{"formula": "orthorhombic KCu₂NbSe₄", "sg": "Ama2, No. 40", "case": "at 4 gigapascals", "xc": "PET-OMat-S (machine-learned potential)", "V/N [A^3/atom]": 23.4, "measured": "KCu2NbSe4 (Ama2) at ambient pressure: volume = 25.42 Å³/atom (diffraction)"}
{"formula": "orthorhombic HfSeO₅", "sg": "Pnma, No. 62", "xc": "SevenNet-l3i5 (machine-learned potential)", "V/N [A^3/atom]": 17.6}
{"formula": "rhombohedral GeBiSbSe₄", "sg": "R3m, No. 160", "xc": "rev-vdW-DF2", "V/N [A^3/atom]": 25.3}
{"formula": "H2CdO2", "sg": "P-3m1", "xc": "rev-vdW-DF2", "V/N [A^3/atom]": 10.0, "measured": "H2CdO2 (Cm): volume = 9.85 Å³/atom (diffraction)"}